Simulation summary

When Be2TeSe [P-4m2] is calculated with GW (G0W0@PBE), the calculated band gap is 2.7 eV.
We ran DFT (PBEsol) on Ca1 Cu2 Si2 [I4/mmm] and found that its electron-phonon resistivity at 300 K is 8 uOhm cm.
In the lab, Ag (phase not stated) shows a Debye temperature of 215 K (35 to 873 K, calorimetric, heat capacity Debye fit). When 2H-silver is calculated with DFT (PBEsol), the θ_D^el is 237.6 K.
When C2 Pt1 Rb2 [P-3m1] (-1.5% biaxial strain in the (0001) plane) is calculated with PET-OMat-S (machine-learned potential), the E_strained − E_unstrained is 2.196 meV atom⁻¹ and the direction-averaged in-plane stress σ_ip (positive for tension) is -0.890 GPa.
When BeMoO4 (beryllium molybdate) [F-43m] is calculated with DFT (PBEsol) (remark: doubtful), the directional harmonic mean hole mass ⟨1/m_h*⟩⁻¹ is 2.405 m_0.
When K1 Li1 Te1 [P4/nmm] is calculated with mBJ+SOC, the electron band mass is 0.32 m_0.
When Ag1 Sn1 Y1 [P63mc] is calculated with DFT (r2SCAN) (remark: doubtful), the phonon-limited basal-plane resistivity at room temperature is 25.06 uOhm cm, the ρ_c (phonon-limited, 300 K) is 70.36 uOhm cm, the EPC constant λ is 0.078 and the average distance an electron travels between collisions at room temperature is 28.68 nm.
We ran DFT (PBEsol) on AlN (aluminum nitride) (-1.5% uniaxial strain along [1-100]) and found that its average Poisson strain is 0.390 %.
As measured, ZnAl2O4 (Fd-3m) has a volume of 9.44 Å³/atom (diffraction). We ran PET-OMAD-S (machine-learned potential) on gahnite (zinc aluminate) and found that its volume is 9 A^3/atom.
We ran HSE06@PBE on rock-salt magnesium sulfide and found that its calculated band gap is 3.9 eV.
We ran DFT (PBEsol) on Al1 Mo1 Ni1 W1 [F-43m] and found that its volume is 14 A^3/atom.
Experiment gives RbBr (Fm-3m) a Poisson's ratio of 0.298 (rock salt, single crystal, 295 K, Hill average of single-crystal constants, ultrasonic pulse), a longitudinal speed of sound of 2.585 km/s (rock salt, single crystal, 295 K, Hill average of single-crystal constants, ultrasonic pulse), a transverse speed of sound of 1.37 km/s (B1, polycrystal) and a Debye temperature of 131 K (calorimetric, low-temperature limit). We ran DFT (PBEsol) on rock-salt RbBr [Fm-3m] and found that its Poisson's ratio from the Hill-averaged bulk and shear moduli is 0.286, its aggregate compressional wave velocity V_P is 2.600 km s⁻¹, its v_t (polycrystal) is 1.424 km s⁻¹ and its θ_D^el is 138.1 K.